Simulation summary

formula  symmetry  system  functional  remark  result  experimental value
Rh-Ni-Cu-Al compound RhNi2Cu2Al5  Cm  shear strain of +3% between the [001] and [010] directions  DFT (PBEsol)  -  density of states within about 0.2 eV of the Fermi energy 0.360 states/eV per atom; strain energy per atom 2.556 meV/atom; shear stress τ 2.004 GPa  -
Co2NiSi6 (cobalt nickel silicide)  Immm  -  DFT (PBEsol)  -  density of states within about 0.2 eV of the Fermi energy 0.215 states/eV per atom  -
fcc Ni  -  -  LAK  -  density of states within about 0.2 eV of the Fermi energy 1.128 states/eV per atom; average electron speed at the Fermi level 3.716 10⁵ m/s; spin polarisation near the Fermi level -77.67 %; maximum local spin moment 0.831 μ_B  ordered moment 0.6 μB (for Ni, reduced to saturation at 0 K)
Rh-Ir-Al compound RhIrAl2  P4/mmm  -  DFT (PBE)  -  density of states within about 0.2 eV of the Fermi energy 0.273 states/eV per atom; average electron speed at the Fermi level 4.498 10⁵ m/s; Voigt–Reuss–Hill shear modulus 96.14 GPa; Hill-averaged Young's modulus 250.7 GPa; C11 310.4 GPa; C12 161.5 GPa  -
monoclinic TaTe2  C2/m  -  DFT-LDA  -  density of states within about 0.2 eV of the Fermi energy 0.371 states/eV per atom  -
TaSiC2  P3m1  -  r2SCAN meta-GGA  -  density of states within about 0.2 eV of the Fermi energy 0.188 states/eV per atom  -
BaHfFe2Si2  P4mm  +0.8% biaxial strain in the (100) plane  r2SCAN+rVV10  -  density of states within about 0.2 eV of the Fermi energy 0.676 states/eV per atom  -
W-Mo-Ir-Pt compound WMoIrPt  Pmm2  -  rSCAN  -  density of states within about 0.2 eV of the Fermi energy 0.484 states/eV per atom; average electron speed at the Fermi level 5.666 10⁵ m/s  -
TaNb3C2N2  Cm  -2% uniaxial strain along [010]  DFT (PBE)  -  density of states within about 0.2 eV of the Fermi energy 0.415 states/eV per atom  -
ZrMoN2 (zirconium molybdenum nitride)  P-3m1  -  r2SCAN meta-GGA  doubtful  density of states within about 0.2 eV of the Fermi energy 0.311 states/eV per atom  -
TaS2 (tantalum sulfide)  -  two-dimensional (2D) nanosheet  DFT (PBE)  -  density of states within about 0.2 eV of the Fermi energy 0.760 states/eV per atom  -
L12 Ni3Pt  -  -  r2SCAN meta-GGA  -  density of states within about 0.2 eV of the Fermi energy 1.261 states/eV per atom; spin polarisation near the Fermi level -76.72 %; Voigt–Reuss–Hill shear modulus 93.29 GPa; Hill-averaged Young's modulus 246.0 GPa; C11 323.7 GPa; C12 177.4 GPa  -
NbC  P63/mmc  -  DFT (PBE)  -  density of states within about 0.2 eV of the Fermi energy 0.474 states/eV per atom  -
InLiO (indium lithium oxide)  P4/mmm  -0.75% biaxial strain parallel to (001)  DFT (PBEsol)  -  density of states within about 0.2 eV of the Fermi energy 0.151 states/eV per atom; average electron speed at the Fermi level 7.753 10⁵ m/s; strain energy per atom 0.985 meV/atom; average in-plane stress (tensile positive) -1.226 GPa  -
Y2AlP3  P-6m2  -  DFT (PBE)  -  density of states within about 0.2 eV of the Fermi energy 0.194 states/eV per atom  -
NbWTe4 (niobium tungsten telluride)  -  two-dimensional (2D) nanosheet  r2SCAN+rVV10  -  density of states within about 0.2 eV of the Fermi energy 0.601 states/eV per atom  -
Sc2InP3 (scandium indium phosphide)  P-6m2  cell parameters taken from Sc2GaP3  r2SCAN meta-GGA  -  density of states within about 0.2 eV of the Fermi energy 0.167 states/eV per atom  -
TlInBi2  P4/mmm  -  DFT-LDA  -  density of states within about 0.2 eV of the Fermi energy 0.488 states/eV per atom  -
W-Al compound WAl2  Fm-3m  cell parameters taken from TaAl2  DFT (PBE)  doubtful  density of states within about 0.2 eV of the Fermi energy 1.225 states/eV per atom  -
RuCoSi4  R-3m  at 5 GPa  SCAN  -  density of states within about 0.2 eV of the Fermi energy 0.320 states/eV per atom  -
Sb2NAs  P-4m2  cell parameters taken from In2NAs  DFT (PBE)  -  density of states within about 0.2 eV of the Fermi energy 0.255 states/eV per atom; average electron speed at the Fermi level 4.526 10⁵ m/s  -
GaVGe2 (gallium vanadium germanide)  R3m  -  revPBE  -  density of states within about 0.2 eV of the Fermi energy 0.703 states/eV per atom; average electron speed at the Fermi level 4.305 10⁵ m/s  -
Li-Ca-Pb compound LiCaPb2  F-43m  -  PW91  -  density of states within about 0.2 eV of the Fermi energy 0.454 states/eV per atom; average electron speed at the Fermi level 6.129 10⁵ m/s  -
SrTiNi2Bi2  R3m  -  r2SCAN+rVV10  doubtful  density of states within about 0.2 eV of the Fermi energy 0.219 states/eV per atom  -
Sr2CuWO6 (strontium copper tungsten oxide)  I4/m  -  AM05  doubtful  density of states within about 0.2 eV of the Fermi energy 0.168 states/eV per atom; spin polarisation near the Fermi level 13.13 %  -
Nb2S2SeTe  P3m1  cell parameters taken from Mo2S2SeTe  PBE+D3(BJ)  -  density of states within about 0.2 eV of the Fermi energy 1.096 states/eV per atom  -
NbSi3C2Ge2  Amm2  under an applied pressure of 2.5 GPa  rev-vdW-DF2  -  density of states within about 0.2 eV of the Fermi energy 0.319 states/eV per atom  -
TeMoO6  -  sheet, on the lattice of WMoO6  DFT (PBE)  -  density of states within about 0.2 eV of the Fermi energy 0.131 states/eV per atom  -
MnP-type PtGe  -  +2.25% biaxial strain parallel to (001)  DFT (PBEsol)  -  density of states within about 0.2 eV of the Fermi energy 0.245 states/eV per atom  -
SrTaO3  Pm-3m  on the lattice of BaTaO3  DFT (PBE)  -  density of states within about 0.2 eV of the Fermi energy 0.253 states/eV per atom; Voigt–Reuss–Hill shear modulus 72.35 GPa; Hill-averaged Young's modulus 187.1 GPa; C11 306.2 GPa; C12 72.39 GPa; C44 51.94 GPa  -
Y2InP3 (yttrium indium phosphide)  P-6m2  -  WC  -  density of states within about 0.2 eV of the Fermi energy 0.208 states/eV per atom  -
LaCaBi  I4/mmm  on the lattice of SrCaBi  DFT (PBEsol)  -  density of states within about 0.2 eV of the Fermi energy 0.903 states/eV per atom  -